indium metal in I4/mmm, #139, (001) face, 9.0 Å thick film; PET-OMAD-S (machine-learned potential) (remark: doubtful); specific surface energy: 0.45 J/m2 [expt.: In (I4/mmm): mean surface energy 0.63 J/m² (generally measured just below melting point)]
bixbyite yttrium(III) oxide, Sc replacing Y (Sc(Y)) (site 2 of 2), 1/16 substitution; PBE; a-axis length: 10.61 angstrom; ⟨dNN⟩ (dopant site, 6-fold coordination): 2.182 angstrom; per-atom volume change ΔV/V0: -1.307 %
BaSr₂Ti₃O₉ in P3̄m1, #164; PBEsol (remark: doubtful: it includes the strain energy of another functional's geometry); ΔH_mix relative to BaTiO₃ (Pm3̄m) and SrTiO₃ (Pm3̄m): 4.079 meV atom⁻¹
ordered Cd₀.₂₅Zn₀.₇₅O in P3m1, #156, (112̄0) face, 4.9 Å thick film; HSEsol; calculated band gap: 2.79 eV [expt.: Cd0.25Zn0.75O (alloy, P63mc): band gap 2.46 eV (film, near-band-edge luminescence)]